When monoclinic SrPS₃ (No. 14) is calculated with HSE06 hybrid DFT, the calculated band gap is 4.3 eV. When LaAgOTe (P4/nmm) is calculated with DD-r2SCANH with spin-orbit coupling, the calculated band gap is 2.5 eV. We ran HSE06 hybrid DFT on hexagonal Zn₂CuCa₂Sb₃ (No. 194) (without spin polarization) and found that its calculated band gap is 0.2 eV. When orthorhombic YCaB₈ (No. 65) is calculated with DFT (PBE), the calculated band gap is 0.0 eV. When natisite-type TiLi₂GeO₅ is calculated with HSE06 hybrid DFT, the calculated band gap is 5.6 eV. We ran HSE06 hybrid DFT on Pb2ScPaO6 (R3) and found that its calculated band gap is 3.8 eV. We ran r2SCAN meta-GGA on trigonal Ta₂Ca₄O₉ (No. 165) and found that its calculated band gap is 5.1 eV. We ran r2SCAN meta-GGA on tetragonal ZnNi₂Se (No. 139) and found that its calculated band gap is 0.0 eV. We ran r2SCAN+U on monoclinic TiScMnO₄ (No. 15) and found that its calculated band gap is 1.1 eV. We ran DFT (PBE) on rhombohedral Cu₃K₂CsAs₂ (No. 166) and found that its calculated band gap is 1.2 eV. We ran HSE06 hybrid DFT on monoclinic ScSr₂KSe₄ (No. 12) and found that its calculated band gap is 2.2 eV. When 3R-AlCuO₂ is calculated with HSE06 hybrid DFT, the calculated band gap is 3.5 eV. When alpha-eucryptite (LiAlSiO4) (R3) (start: r²SCAN) is calculated with GW (G₀W₀@r2SCAN), the calculated band gap is 8.8 eV. When tetragonal ThNCl (No. 129) is calculated with DD-r2SCANH with spin-orbit coupling, the calculated band gap is 4.2 eV. In experiments on it, the band gap is 3.79 eV (UV-vis diffuse reflectance). We ran HSE06 hybrid DFT on monoclinic HfO₂HCl (No. 11) and found that its calculated band gap is 5.7 eV. We ran r2SCAN meta-GGA on orthorhombic EuLiBrCl₂ (No. 62) and found that its calculated band gap is 2.1 eV. We ran HSE06 hybrid DFT on NaBaTeF (P4/nmm) and found that its calculated band gap is 3.6 eV. We ran HSE06 hybrid DFT on rhombohedral Hf₃GeO₇ (No. 160) and found that its calculated band gap is 4.4 eV. When tetragonal Ca₃AsHCl₂ (No. 123) is calculated with HSE06 hybrid DFT, the calculated band gap is 2.8 eV. When trigonal La₂PoI₂ (No. 164) is calculated with DFT (PBE), the calculated band gap is 0.0 eV. When monoclinic LiKSi₂O₅ (No. 4) is calculated with HSE06 hybrid DFT, the calculated band gap is 6.7 eV. When GaAlGe2Te2 (P-3m1) is calculated with DD-RSH-CAM with spin-orbit coupling, the calculated band gap is 1.3 eV. We ran HSEsol on rhombohedral Al₂MgTe₄ (No. 166) and found that its calculated band gap is 1.4 eV. We ran HSE06 hybrid DFT on ilmenite BiNaO₃ (No. 148) and found that its calculated band gap is 2.7 eV. When it is measured, the band gap is 2.6 eV. When PbSnMo2S6 (P1) is calculated with HSE06 hybrid DFT, the calculated band gap is 0.8 eV. When TlBrF2 (C2/m) is calculated with HSE06 hybrid DFT, the calculated band gap is 2.4 eV. We ran HSEsol on monoclinic NaAs (No. 14) and found that its calculated band gap is 1.2 eV. We ran r2SCAN meta-GGA on hexagonal Al₆Zn₃Ce (No. 187) and found that its calculated band gap is 0.0 eV. When hexagonal GaI₃O₉ (No. 173) is calculated with HSE06 hybrid DFT, the calculated band gap is 4.7 eV. Experimentally, it has a band gap of 3.94 eV (powder, optical measurement). We ran r2SCAN+U on trigonal Nb₂FeBa₃O₉ (No. 164) and found that its calculated band gap is 1.4 eV. We ran HSE06 hybrid DFT on K2YGaTe4 (I-4) and found that its calculated band gap is 2.1 eV. When monoclinic W₂LuKO₈ is calculated with r2SCAN meta-GGA, the calculated band gap is 4.0 eV.